We ran HSE06 on RbMg<sub>4</sub>Sb<sub>3</sub> (rubidium magnesium antimonide) (P4/mmm, no. 123) and found that its length of lattice vector a is 4.713 Å, its c is 11.31 Å, its crystallographic density D<sub>x</sub> is 3.621 g/cm^3 and its mean NN distance is 2.991 Å.
When NaAu<sub>3</sub>ZrTe<sub>4</sub> (sodium gold zirconium telluride) (P-42m, no. 111) is calculated with HSE06, the length of lattice vector a is 6.239 Å, the c is 7.106 Å, the crystallographic density D<sub>x</sub> is 7.297 g/cm^3, the mean NN distance is 2.793 Å, the shortest Zr–neighbor distance in the first coordination shell is 2.816 Å and the largest Zr–ligand distance in the first coordination shell is 3.120 Å.
When Sr<sub>5</sub>Bi<sub>2</sub>OTe (P4/mmm, no. 123) (pressure: 1.5 GPa) is calculated with r²SCAN, the length of lattice vector a is 4.925 Å, the c is 12.00 Å, the crystallographic density D<sub>x</sub> is 5.702 g/cm^3, the mean NN distance is 2.964 Å, the shortest Te–neighbor distance in the first coordination shell is 3.174 Å and the largest Te–ligand distance in the first coordination shell is 3.482 Å.
We ran HSE06 on palmierite-type Ba<sub>3</sub>Nb<sub>2</sub>O<sub>8</sub> and found that its length of lattice vector a is 6.093 Å, its c is 21.19 Å, its crystallographic density D<sub>x</sub> is 5.308 g/cm^3 and its mean NN distance is 2.019 Å. Measurements on Ba3Nb2O8 (R-3m) find a = 6.048, c = 21.289 Å (diffraction).